First-principles data

CaSrNCl (space group R3m) was studied in HSE06, where its volume per atom equals 21.0 Å³ per atom.
Within HSE06, CsKTe3 (space group Cmc21) is found to have a volume per atom of 43.2 Å³ per atom.
Within PET-MAD-S 1.6+D3(BJ) (machine-learned potential), Si3GeC4 (space group Cm) is found to have a volume per atom of 10.6 Å³ per atom.
TaPt5 (space group Cmmm) was studied in MACE-MPA-0 (machine-learned potential), where its volume per atom equals 15.8 Å³ per atom.
Within PBEsol, ZrNbTiGe2 (space group Cmmm) is found to have a volume per atom of 17.0 Å³ per atom.
Within r2SCAN, AlGa3Ge4O14 (space group P1) is found to have a volume per atom of 11.9 Å³ per atom.
Within PET-OMat-S (machine-learned potential), ScZrIrCo (space group F-43m) is found to have a volume per atom of 16.8 Å³ per atom.
Within rev-vdW-DF2, GaAlIn2SSe3 (space group Pm) is found to have a volume per atom of 26.4 Å³ per atom.
Within PET-MAD-S 1.6 (machine-learned potential), TaW3Nb (space group Fmm2) is found to have a volume per atom of 16.7 Å³ per atom.
Within r2SCAN+rVV10, Mo2CoB2 (space group Immm) is found to have a volume per atom of 10.1 Å³ per atom.
Ga3AlIn2P4As2 (space group C2) was studied in PET-OMAD-S (machine-learned potential), where its volume per atom equals 22.7 Å³ per atom.
AuIrV5Nb (space group Pmm2) was studied in r2SCAN, where its volume per atom equals 14.4 Å³ per atom.
Experimentally, VPO5 (Pnma) has a volume of 11.87 Å³/atom (diffraction). Within optB88-vdW, VPO5 (space group P4/nmm) is found to have a volume per atom of 11.4 Å³ per atom.
Within r2SCAN, Zn3MgSi4N8 (space group C2) is found to have a volume per atom of 10.3 Å³ per atom.
MoTa7 (space group R-3m) was studied in PBEsol, where its volume per atom equals 17.3 Å³ per atom.
Within PBEsol, PdCo4 (space group R-3m) is found to have a volume per atom of 11.4 Å³ per atom.
Measurements on IrZr3 (I-42m) find a volume of 20.59 Å³/atom (diffraction). IrZr3 (space group Pm-3n) was studied in r2SCAN, where its volume per atom equals 19.7 Å³ per atom.
As measured, CuLaO2 (R-3m) has a volume of 18.10 Å³/atom (diffraction). delafossite CuLaO2 (space group R-3m) was studied in PBEsol, where its volume per atom equals 17.7 Å³ per atom.
W6Fe7 (space group R-3m) was studied in r2SCAN (remark: doubtful), where its volume per atom equals 13.3 Å³ per atom.
Within SevenNet-l3i5 (machine-learned potential), Cu3AuPd (space group C2/c) is found to have a volume per atom of 13.8 Å³ per atom.
Within HSE06, Na3Ca3Sb2Bi (space group P-62m) is found to have a volume per atom of 29.5 Å³ per atom.
Within HSE06, W5Nb3Ta (space group Imm2) is found to have a volume per atom of 16.6 Å³ per atom.
HfCaO3 (space group R-3) was studied in r2SCAN+D3(BJ), where its volume per atom equals 13.4 Å³ per atom.
Within PET-OMAD-S (machine-learned potential), LuLaS3 (space group Pnma) is found to have a volume per atom of 23.7 Å³ per atom.